First-principles data

formula	symmetry	functional	formation energy [eV per atom]	experiment
Ni4AlPSe4	P-3m1	r²SCAN+rVV10	-0.5	-
GeMo$_2$O$_6$	Pnnm	r²SCAN+U	-2.0	-
MoCaSrTe$_4$	P2/m	r²SCAN+rVV10	-1.2	-
Zr2SiN4	P21/c	r2SCAN meta-GGA	-1.5	-
V$_6$ZrO$_8$	I-42m	r²SCAN+U	-2.4	-
V2O5	Cmcm	r²SCAN+rVV10	-2.4	V2O5 (Pmmn): formation enthalpy = -2.295 eV/atom (298 K, Kubaschewski thermochemical tables)
RuYO$_4$	P2/c	r2SCAN meta-GGA	-2.3	-
ZrOSe	P4/nmm	vdW-DF-cx	-2.5	-
IrInCoS$_4$	Imma	r²SCAN+rVV10	-0.6	-
AuSb4P5	P-1	r²SCAN+rVV10	0.0	-
Co$_2$F$_7$	C2/c	r²SCAN+U	-1.8	-
Sc3Fe3BeSi2	P-62m	r2SCAN meta-GGA	-0.4	-